Simulation summary

compound; symmetry; case; functional; remark; net magnetization [μ_B/atom]; experimental value
CuCrSe2; R3m; (11-20) surface, 7.3 Å film; PBE; -; 0.75; -
WCo3; Pmmm; -; PBE; -; 0.56; -
MnCoPdNi(110) slab; Pmm2; 8.5 Å thin film; revPBE; -; 1.63; -
D022 vanadium trialuminide(100) slab; -; 3.8 Å thin film; PBEsol; -; 0.40; -
VAsBr; P3m1; 2D sheet, 3-layer stack; LDA; -; 0.03; -
LiFe6Ge4; R-3m; -; PBEsol; doubtful; 0.97; -
NaCoF4(010) slab; Cmmm; 14.2 Å thin film; PBEsol; -; 0.67; -
rocksalt europous oxide(110) slab; -; 5.3 Å thin film; PBEsol; -; 3.49; -
half-Heusler NiMnSb(110) slab; F-43m; 8.2 Å thin film; LDA; -; 1.33; -
Ni2PClBr2; Pmm2; 2D sheet, 1 layer thick; LDA; -; 0.18; -
NiPd(10-10) slab; P-3m1; 9.3 Å thin film; PBE; -; 0.51; -
MnNiSeTe(11-20) slab; P3m1; 3.9 Å thin film; PBEsol; doubtful; 0.77; -
L12 FeNi3; -; -; rSCAN; -; 1.30; saturation moment per atom 1.183 μB (magnetic induction)
FePtNi(11-20) slab; P3m1; 4.0 Å thin film; PBEsol; -; 1.36; -
VNbO4; Cmmm; -; optB88-vdW; -; 0.31; -
Fe2Ni; -; (10-10)-oriented film, approximately 10 Å thick, {211} in cubic notation; PBE; -; 2.02; -
AuH4CoO4; P-1; -; rVV10; -; 0.18; -
MoSn2S6; C2/m; -; HSE03; -; 0.22; -
FeNiCu; P3m1; -; r²SCAN; -; 1.14; -
Ni3Cu; I4/mmm; -; PBE; -; 0.39; -
Co2NiCu; C2/m; -; LAK; -; 1.09; -
ThCr2Si2-type SrCo2P2(101) slab; -; 10.6 Å thin film; PBE; -; 0.00; -
RhCo2; -; (001)-oriented film, parent-cubic {110} orientation, thickness of about 12 Å, with replacement of the outermost cobalt by platinum; PBEsol; -; 0.94; -
ZrVSe2Te2; Pm; 2D sheet, 1 layer thick; PBE+D3(BJ); -; 0.23; -